Crystal & Symmetry & System & Theory & Remark & Result & experimental value \\
\hline
lithium orthoantimonate & I4/mmm & - & HSE06@PBE & - & calculated bandgap energy 3.62 eV & - \\
HfSiN2O & Cm & - & HSE06@PBE & - & calculated bandgap energy 4.52 eV & - \\
strontium & Im$\bar{3}$m & (311) surface plane, film thickness 6.5 Å & AM05 & doubtful: it includes the strain energy of another functional's geometry & surface energy σ 0.68 J/m^2 & - \\
PtCu3 & P2/m & (100) surface, 4.2 Å film & MACE-MPA-0 (machine-learned potential) & - & surface energy σ 1.64 J/m^2 & - \\
cubic gallium monophosphide & - & (110) surface plane, film thickness 11.6 Å & GGA-PBE & - & EA 4.18 eV & electron affinity = 3.74 eV ((110) face, photoemission ionisation energy less the band gap) \\
Zr$_{3}$SnS$_{8}$ & P$\bar{3}$m1 & - & WC & - & average DOS within approximately ±0.4 eV of the Fermi level 0.133 states/eV per atom & - \\
LaNiBN & P4/nmm & (100) surface, 7.5 Å film & MACE-MPA-0 (machine-learned potential) & - & surface energy σ 1.37 J/m^2 & - \\
carborundum & P$\bar{6}$m2 & (11$\bar{2}$0) surface plane, film thickness 6.2 Å & vdW-DF & - & EA 4.35 eV & SiC (4H, P63mc): electron affinity = 3.55 eV \\
NaLiCl$_{2}$ & R$\bar{3}$m & (11$\bar{2}$0) surface plane, film thickness 5.6 Å & PBE+D3(BJ) & - & IP 6.18 eV & - \\
alpha-aluminium & - & - & LDA & - & average DOS within approximately ±0.4 eV of the Fermi level 0.404 states/eV per atom; G$_{Hill}$ 29.36 GPa; E$_{VRH}$ 78.76 GPa; C11 114.3 GPa; C12 67.08 GPa; C44 33.94 GPa & shear modulus = 26 GPa (bulk), Young's modulus = 69 GPa (wire), C11 = 107.3 GPa (fcc, single crystal), C12 = 60.8 GPa (fcc, single crystal), C44 = 28.5 GPa (cubic, single crystal, 298 K) \\
Hf$_{4}$S$_{3}$Se$_{5}$ & - & 2D sheet & LDA & - & EA 5.36 eV & - \\
CdI2-type magnesium diiodide & P$\bar{3}$m1 & 2D sheet, thickness of 4 layers & HSE06@PBE & - & EA 2.40 eV & - \\